DFT results

compound, space group, case, method, calculated band gap E_g [eV], expt.
tetragonal potassium sodium sulfide K5Na3S4, P-42m, -, HSEsol, 3.30, -
hexagonal iron tungsten nitride FeWN2, P6_3/mmc, -, HSE06 hybrid DFT, 0.00, -
RuOsTe4, P2/m, -, HSE06 hybrid DFT, 1.04, -
rhombohedral K2Mg(CO3)2, R-3m, -, HSE06 hybrid DFT, 6.18, -
tetragonal cesium potassium gold fluoride Cs2KAuF6, I4/mmm, -, HSE06 hybrid DFT, 3.11, -
rhombohedral strontium lead fluoride SrPbF6, R-3, -, HSE06 hybrid DFT, 5.03, -
BiMgO2I, P4mm, -, HSE06 hybrid DFT, 2.83, -
tetragonal Sr2Ti2Sb2OF2, I4/mmm, -, HSE06 hybrid DFT, 0.00, -
monoclinic Cl2·2H2O, Cm, -, r2SCAN+D4, 3.08, -
triclinic BiSbF6, P1, -, PBE0, 6.47, -
tetragonal HgIBr, P4_2mc, -, HSE06 hybrid DFT, 2.08, "HgIBr (alloy, Cmc21): band gap 2.7 eV (approximate absorption edge from UV-vis diffuse reflectance)"
rhombohedral cesium lanthanum selenide CsLaSe2, R-3m, -, DD-r2SCANH with spin-orbit coupling, 3.43, -
SnAs2, Pa-3, -, r2SCAN meta-GGA, 0.00, -
orthorhombic BaCuO2I, Cmcm, -, HSE06 hybrid DFT, 1.46, -
monoclinic chromium molybdenum fluoride CrMoF7, C2/c, -, r2SCAN+U, 1.75, -
Na2NiFeO4, P2/c, -, r2SCAN+U, 0.91, -
rhombohedral cesium silver phosphide Cs3Ag3P2, R-3m, -, DFT (PBE), 1.51, -
trigonal yttrium gallium telluride YGaTe2, P-3m1, -, HSE06 hybrid DFT, 0.00, -
claudetite II (As2O3), -, -, r2SCAN+D4, 3.64, band gap 4.0 eV (monoclinic)
orthorhombic Na2GeO3, Cmc2_1, -, HSE06 hybrid DFT, 4.92, -
Nb2B3Br15, P3, -, HSE06 hybrid DFT, 1.57, -
hexagonal cesium potassium phosphide Cs2KP, P6_3/mmc, start: r²SCAN, GW (G₀W₀@r2SCAN), 0.84, -
NH4SnI5, P-42m, -, r2SCAN meta-GGA, 1.12, -
orthorhombic strontium titanium oxide SrTiO3, Imma, -, DFT (PBE), 1.92, "SrTiO3 (perovskite, Pm-3m): band gap 3.25 eV (ellipsometry)"